First-principles data

Q: What does HSE give for Sn2Si3C4Ge (R3m) (at 1.5 GPa)?
A: The volume per atom is 14.2 Å3/atom.

Task: estimate the r2SCAN+D4 result for BeCN2 (I-42d).
Answer: volume per atom 9.3 Å3/atom

Task: estimate the GGA-PBEsol result for Sc3CoAu2 (P4/mmm).
Answer: volume per atom 17.5 Å3/atom

Task: estimate the BEEF-vdW result for RbScO2 (P63/mmc) (at 1.5 GPa).
Answer: volume per atom 15.0 Å3/atom
When RbScO2 (P63/mmc) at ambient pressure is measured, the volume is 14.63 Å³/atom (diffraction).

Task: estimate the DFT-LDA result for CdSnZn2Te4 (I-4) (ε_[001] = -0.75%, uniaxial).
Answer: volume per atom 31.7 Å3/atom

Q: What does r²SCAN give for Tl2PdO2 (Cmc21)?
A: The volume per atom is 20.0 Å3/atom.

Task: estimate the r²SCAN result for Fe2As2O7 (C2/m) (remark: doubtful: it relaxed to a cell whose proportions differ from the given one's by over 8%).
Answer: volume per atom 12.1 Å3/atom

Task: estimate the GGA-PBEsol result for Mo3Rh2Ni (P-6m2).
Answer: volume per atom 13.9 Å3/atom

Task: estimate the GGA-PBEsol result for MgYScHfO6 (R3).
Answer: volume per atom 12.0 Å3/atom

Q: What does DFT-LDA give for SnGeSSe (Pmmn) (at 1 GPa)?
A: The volume per atom is 21.8 Å3/atom.

Q: What does BEEF-vdW give for HfTiRh6 (P4/mmm)?
A: The volume per atom is 15.0 Å3/atom.

Task: estimate the r²SCAN result for BaAgAl2 (R-3m).
Answer: volume per atom 27.1 Å3/atom